DFT results

* MnFeF6 (C2/c): r2SCAN+U crystal density 3.72 g/cm3, energy relative to the most stable decomposition products 15 meV per atom
* Ba2 Br1 Cu1 O2 (R3m, No. 160): r2SCAN+rVV10 average volume per atom 25.2 Å³/atom; vs expt.: Ba2 Br1 Cu1 O2 (R-3m): volume 25.94 Å³/atom (diffraction)
* B4 Hf1 Rh4 Ta1 (P1, No. 1): r²SCAN modulus of rigidity 124.9 GPa, Young modulus 324 GPa
* Li2 Mn1 Ni1 O4 (Imma, No. 74): r²SCAN crystal density 4.66 g/cm3, energy relative to the most stable decomposition products 31 meV per atom, cohesive energy 4.75 eV/atom
* terbium chromate(V) (I41/a, No. 88), bands: r2scan: constrained RPA (on r2SCAN's bands without spin) U_cRPA (frontier d bands) 3.2 eV, constrained-RPA Hund's rule coupling in the frontier d manifold 0.39 eV, correlation strength U/W of the frontier d bands from constrained RPA 3.71, interionic electron-transfer cost normalised to the hopping-induced spread of the orbitals 3.32
* Ge1 Mn2 Te3 (P63/mmc, No. 194): r2SCAN+rVV10 crystal density 6.29 g/cm3, energy relative to the most stable decomposition products 48 meV per atom, cohesive energy 3.44 eV/atom
* Li3NbO4 (Pmn21): G0W0 with the Bethe-Salpeter equation (from r2SCAN) (remark: estimated for the indirect exciton, with the direct one at 5.95 eV) calculated E_g^opt (G0W0+BSE) 5.73 eV
* F6 Mn2 V1 (P42/mnm, No. 136): r²SCAN enthalpy of formation -2.94 eV/atom